Simulation summary

CdSnAs2 [Pmm2]; MS-PBEl (remark: doubtful: it includes the strain energy of another functional's geometry); energy relative to the I-42d order: 22.49 meV/atom
Hf₄O₄TeS₃ [Pmm2]; r²SCAN+D3(BJ) (remark: doubtful: the cells may differ in a second way, such as a distortion that only some of them made, so their differences needn't come from the stated change); energy relative to the I4mm order with 57% unlike pairs: 31.05 meV/atom
gold (Au) [I4/mmm]; optB88-vdW; volume: 18.2 Å³ per atom [measured: Au (Fm-3m): volume 16.88 Å³/atom (293 K, diffraction)]
C₁₄H₈N₂ [P2₁]; TASK (remark: doubtful: this method may have relaxed the cell to another structure than the given one); mean electron effective mass: 2.71 electron masses
Pd₁₂AuGe₃ [P4/mmm]; PBEsol; reflectance at 589 nm: 64.62 %; refractive index at 589 nm: 3.193; extinction coefficient at 589 nm: 4.303; refractive index at 193 nm: 1.331; extinction coefficient at 193 nm: 1.710
Pb₂HfZrO₆ [P4/mmm]; HSE06; calculated band gap: 3.53 eV
Ti2WSi3C6 [P3m1], on the lattice of Hf2WSi3C6; r2SCAN; density of states within about 0.4 eV of the Fermi level: 0.225 states/eV per atom
Ca4Mg2As2BiSb [Cm], +1% uniaxial strain along [001]; PBE0; calculated smallest direct gap: 2.242 eV
Ca₂Pt₂Zn [Immm]; PBEsol; lowest optical phonon at the zone centre (negative if imaginary): 94.49 cm⁻¹
HfSn₄Se₇Te₃ [P3m1]; HSE06; calculated band gap: 0.00 eV
cesium tetrafluoroantimonate(III) (CsSbF₄) [C2], in the unit cell of CsAsF₄; LDA; hole mass (harmonic mean over directions): 5.896 m_e
Fe2Co3MnNi2 [Cmmm]; PBEsol (remark: not the ground state); lowest optical phonon at the zone centre (negative if imaginary): 152.6 cm⁻¹
Lu₄AuCu₂Ga [R3̄m]; PBEsol; elastic constant C33: 155.0 GPa; elastic constant C44: 36.12 GPa; Poisson's ratio (Hill average): 0.313; longitudinal speed of sound in a polycrystal: 3.519 km/s; transverse speed of sound in a polycrystal: 1.836 km/s; elastic Debye temperature: 226.2 K
diphosphorus triselenide (P₂Se₃) [P3̄m1]; vdW-DF3-opt2; bulk modulus: 42 GPa
MgHgZnSe₃ [P6₃mc], 6 GPa; LDA; hole mass (harmonic mean over directions): 0.294 m_e
Ga₆Se₃S₂ [R3̄m]; PET-OMat-S (machine-learned potential); lowest optical phonon at the zone centre (negative if imaginary): 30.89 cm⁻¹